r²SCAN run on TiGeAs2O (space group P2_1) finished: calculated E_gap = 0.53 eV
LAK run on monoclinic InSe, ultrathin sheet, 4L finished: EA = 3.79 eV [observed: InSe (layered, R3m): electron affinity 4.45 eV (few layers)]
PET-MAD-S 1.6+D3(BJ) (machine-learned potential) run on W2MoGe6 (space group C222) finished: mean atomic volume = 14.7 Å³ per atom
GGA-PBE run on LaIn3 (space group Pm-3m) finished: enthalpy of formation = -0.49 eV per atom [observed: formation enthalpy -209 kJ/mol, or -0.542 eV/atom (AuCu3 type, 298 K, calorimetry)]
PBE+U run on CoFe2O4 (space group Fd-3m) finished: magnetic moment = 1.86 μ_B/atom [observed: saturation moment per atom 0.529 μB (spinel, 0 K)]
GGA-PBE run on Nb2O5 (space group Pbam), point defect Cl_{O} (site 2 of 3), site fraction 1/20 finished: calculated largest Eg near the Fermi energy = 2.550 eV, calculated E_LUMO − E_HOMO = 0.000 eV [observed: undoped Nb2O5 (orthorhombic, Pbam): band gap 3.5 eV]
r²SCAN+D3(BJ) run on Si6As5P, ultrathin sheet finished: calculated E_gap = 1.75 eV
GGA-PBEsol run on CaCl2 (space group Fm-3m), (111) surface, 7.6 Å film finished: ionisation energy = 7.34 eV